Simulation summary

Formula  Space group  Case  Method  Remark  Result  lab value
Ba2Cu2ZnO2Te2  No. 64  -  HSEsol  -  calculated least direct gap 1.99 eV; calculated band gap with spin-orbit coupling 1.70 eV; density 6.86 g/cm³; energy above competing phases 16 meV/atom  -
NiSiO3  No. 148  (0001) face  r²SCAN  -  ionization energy 4.91 eV  -
Sr3La2Pb3 intermetallic  No. 193  (10-12) face, slab: large  r²SCAN  -  adsorption energy of H by r2SCAN -0.80 eV; adsorption energy of N by r2SCAN -1.88 eV; adsorption energy of H less that of N by r2SCAN 1.08 eV  -
Co2FeAl intermetallic  No. 225  (110) face  RPBE  -  adsorption energy of H by RPBE -0.65 eV; adsorption energy of N by RPBE -0.57 eV; adsorption energy of H less that of N by RPBE -0.08 eV  -
MoTeSe  No. 186  (0001) face  r²SCAN+rVV10  -  surface energy 0.22 J/m2  -
tau-boride Ti3Co20B6  -  -  r²SCAN  the magnetic order is undecided  largest atomic moment 1.53 μB; magnetisation 0.96 T; size of the spin polarisation at Fermi level 24 %  Ti3Co20B6 (phase not stated): saturation moment per atom = 0.469 μB (4.2 K, at 1.8 T)
cesium gallium selenide (CsGaSe2)  No. 12  -  r²SCAN+rVV10  -  energy of formation -1.14 eV/atom  -
rammelsbergite (NiAs2)  No. 58  (101) face  r²SCAN  -  adsorption energy of whole H2S in r2SCAN -0.12 eV  -
La17ScZn17GeSi18  Pmm2  -  LDA  -  bulk modulus 88 GPa  -
NaCrMo2O8  C2/c  -  r²SCAN+U  -  net moment 0.00 μB/atom  -
molybdenum aluminum boride (Mo2AlB2)  No. 127  (310) face  r²SCAN  -  surface energy 2.82 J/m2  -
Ni2In-type CaF2  -  -  r²SCAN  -  volume 12.0 Å³/atom  CaF2 (Fm-3m): volume = 13.59 Å³/atom (298 K, diffraction)
GdAg7ZnSn3Te4Se8  No. 1  -  r²SCAN+rVV10  -  volume 28.0 Å³/atom  -
PdGa15RhSn7O40  No. 1  -  r²SCANh  -  net moment 0.00 μB/atom  -
tantalum platinum boride (Ta7PtB8)  No. 47  -  r²SCAN  -  energy of formation -0.83 eV/atom  -
Sr4HfTi3O12  P4/mnc  ion: O, by: vacancy, directions: 3  HSE06 (on a learned potential's structures, which DFT didn't relax again where its forces were small, with any size correction from that potential's own relaxations, and in HSE06's lattice)  -  migration barrier for O by vacancies in all three directions, by HSE06 0.46 eV  -
SrMg2Al2N4  P4/m  -  PBEsol ΔSCF, scaled to measurement  -  estimated energy of Ce³⁺'s lowest 4f-5d absorption 2.29 eV  -
samarium bismuth antimonide (Sm2BiSb)  No. 166  -  r²SCAN  -  density 8.10 g/cm³; energy above competing phases 0 meV/atom; states at Fermi level 0.12 per eV per atom  -
NaSr3GaAs2Te2  No. 14  -  HSE06  -  calculated least direct gap 1.82 eV; calculated band gap with spin-orbit coupling 1.67 eV  -
yttrium selenide (Y2Se3)  No. 206  -  r²SCAN  -  net moment 0.00 μB/atom  -
SrYMgTaO6  Pc  -  a hybrid's calculation of manganese's light (HSE06 ΔSCF on r²SCAN+U's structure, scaled to measurement)  -  energy of Mn²⁺'s emission 1.67 eV  -
Ag2BiO4  P2/m  -  r²SCAN  -  largest atomic moment 0.26 μB; magnetisation 0.00 T; size of the spin polarisation at Fermi level 0.00 %; lead of parallel spins over the best other order -11 meV per magnetic atom  -
molybdenum cadmium boride (Mo6CdB6)  No. 119  -  r²SCAN  -  bulk modulus 221 GPa  -
lanthanum niobium nitride (LaNb2N4)  No. 63  -  r²SCAN  -  volume 12.5 Å³/atom  -